compound & space group & functional & remark & highest Γ-point phonon frequency [cm^-1] & lab value \\
\hline
zinc-blende indium(III) arsenide & - & r2SCAN & without LO-TO splitting & 210 & highest zone-centre phonon 217.4 cm⁻¹ (zincblende, 300 K, polarized micro-Raman) \\
1T-PtS2 & P-3m1 & BLYP & it relaxed far from the starting structure; without LO-TO splitting & 309 & PtS2 (P-3m1): highest zone-centre phonon 343 cm⁻¹ (film, Raman) \\
Li2GeO3 & Cmc21 & r2SCAN+D4 & without LO-TO splitting & 814 & - \\
spinel ZnFe2O4 & Fd-3m & LAK & without LO-TO splitting & 653 & highest zone-centre phonon 647 cm⁻¹ (spinel, 300 K, Raman spectroscopy) \\
rock-salt tin(II) telluride & Fm$\bar{3}$m & rVV10 & negative for an imaginary frequency, so the structure is unstable in this method; without LO-TO splitting & -53 & zone-centre TO phonon 3.2 meV (rock salt, 4 K) \\
galena (lead(II) sulfide) & - & r2SCAN-L & without LO-TO splitting & 40 & highest zone-centre phonon 65 cm⁻¹ (at 300 K) \\
tetragonal bismuth chloride oxide & P4/nmm & HSEsol & without LO-TO splitting & 504 & - \\
monoclinic CuBa$_2$TeO$_6$ & C2/m & rVV10 & without LO-TO splitting & 617 & - \\
skutterudite CoAs3 & Im-3 & rVV10 & without LO-TO splitting & 293 & - \\
perovskite yttrium orthoferrite & - & PBEsol & without LO-TO splitting & 557 & - \\
alpha-CsCl & Pm-3m & RPBE & without LO-TO splitting & 48 & CsCl (Pm-3m): highest zone-centre phonon 101 cm⁻¹ (film, far-infrared transmission) \\
trigonal lithium hexafluorozirconate & - & LAK & without LO-TO splitting & 575 & - \\
inverse spinel magnesium ferrite & Imma & PET-OMat, harmonic, on a structure that the potential relaxed and DFT didn't & without LO-TO splitting & 681 & - \\
chalcopyrite ZGP & - & optB88-vdW & without LO-TO splitting & 373 & highest zone-centre phonon 399 cm⁻¹ (optical phonon spectroscopy) \\
rock-salt europium(II) telluride & - & r2SCAN+rVV10 & without LO-TO splitting & 116 & EuTe (Fm-3m): highest zone-centre phonon 110 cm⁻¹ (at 5 K, by far-infrared transmission, on a film) \\
NaCl-type ytterbium monotelluride & - & MS2 & without LO-TO splitting & 128 & zone-centre TO phonon 98 cm⁻¹ (IR) \\
zircon-type scandium orthophosphate & I4$_1$/amd & r2SCAN, harmonic & without LO-TO splitting & 1081 & - \\
T′-phase neodymium cuprate & - & optB88-vdW & without LO-TO splitting & 501 & highest zone-centre phonon 511 cm⁻¹ (tetragonal T' structure, single crystal, infrared reflectivity) \\
monoclinic EuKGeS$_4$ & P2$_1$ & optB88-vdW & without LO-TO splitting & 387 & - \\
trigonal cesium hexafluorohafnate (Cs$_2$HfF$_6$) & P$\bar{3}$m1 & optB88-vdW & without LO-TO splitting & 575 & - \\
B2 cesium iodide & - & PET-OMAD, harmonic, on a structure that the potential relaxed and DFT didn't & without LO-TO splitting & 54 & highest zone-centre phonon 63.71 cm⁻¹ (measured phonon dispersion) \\
pyrope (Al$_2$Mg$_3$Si$_3$O$_{12}$) & - & r2SCAN+rVV10 & without LO-TO splitting & 1072 & - \\
β-silver(I) molybdate & - & PBEsol, harmonic, on the crystal relaxed again in that & without LO-TO splitting & 838 & highest zone-centre phonon 873 cm⁻¹ (powder, micro-Raman) \\
beta-potassium sulphate & - & vdW-DF2 & without LO-TO splitting & 1055 & highest zone-centre phonon 1146 cm⁻¹ (powder, Raman) \\